Computed values

crystal; symmetry; system; method; remark; result; experiment
CrFrS₂; R-3m, no. 166; moments aligned ↑↑↓↓; r²SCANh; -; "highest spin magnetic moment among all atomic sites 2.806 μ_B; total energy with respect to the solution started from parallel spins 63.56 meV per Cr atom"; -
CoPb₂TeO₆; R-3, no. 148; +3.6% [0001] uniaxial strain; HSE12s; -; highest spin magnetic moment among all atomic sites 2.795 μ_B; CoPb2TeO6 (P21/c): ordered moment = 2.43 μB (for Co, at 5 K, by neutron diffraction, on a powder)
LaCmBr3Cl3; P-6; -; r²SCAN50; -; highest spin magnetic moment among all atomic sites 6.654 μ_B; -
MnMg₂IBr₅; Cm, no. 8; FM; PBEsol0; -; highest spin magnetic moment among all atomic sites 4.551 μ_B; -
BaMnOsO6; P312; -4.5% biaxial strain in the (0001) plane, other dimensions held; PBEsol; -; highest spin magnetic moment among all atomic sites 2.355 μ_B; -
Mn₂CaCs₂Te₄; C2/m, no. 12; -; PBEsol; not the ground state; highest spin magnetic moment among all atomic sites 4.088 μ_B; -
PtVTiS₆; Cm, no. 8; ε_biax = -1% in the (010) plane; BEEF-vdW; -; "highest spin magnetic moment among all atomic sites 1.036 μ_B; E_strain 1.035 meV atom⁻¹; avg. in-plane stress (+ = tension) -0.679 GPa"; -
Mn₂Cl₂BrI; R3m, no. 160; -; SCAN+rVV10; -; highest spin magnetic moment among all atomic sites 4.533 μ_B; -
Ni₅Ba₆O₁₅; R32, no. 155; at 6 GPa; BEEF-vdW; -; highest spin magnetic moment among all atomic sites 1.485 μ_B; -
RhSc₂Lu₄O₁₂; P1, no. 1; -; HSE12s; -; highest spin magnetic moment among all atomic sites 1.551 μ_B; -
MnCuCs₂I₅Cl; Fmm2, no. 42; spin spiral, turn angle 120°; LDA; -; "highest spin magnetic moment among all atomic sites 3.745 μ_B; energy relative to the ferromagnetically initialized state 3.308 meV per Mn atom"; -
VCaF₅; Immm, no. 71; -; r²SCAN; not the ground state; highest spin magnetic moment among all atomic sites 1.866 μ_B; -
V₃Cr₂Ba₅O₁₄; P1, no. 1; -; PBE+U; -; highest spin magnetic moment among all atomic sites 1.990 μ_B; -
CrAl; Fd-3m; -1.5% biaxial strain in the (110) plane; PBEsol; -; "highest spin magnetic moment among all atomic sites 1.190 μ_B; magnetocrystalline anisotropy energy (positive for an easy axis) 0.001 meV atom⁻¹; E_MCA/V (easy axis positive) 0.015 MJ/m³; orbital moment of the most magnetic element -0.003 μ_B; E_strain 5.352 meV atom⁻¹"; -
VPbS₃; Cmc2₁, no. 36; FM; HSE06; -; highest spin magnetic moment among all atomic sites 1.101 μ_B; -
Mn₂CrI₆; C2/m, no. 12; ε_biax = +1% in the (001) plane; PBEsol+SOC; -; "highest spin magnetic moment among all atomic sites 4.360 μ_B; magnitude of the largest atomic orbital magnetic moment 0.060 μ_B"; -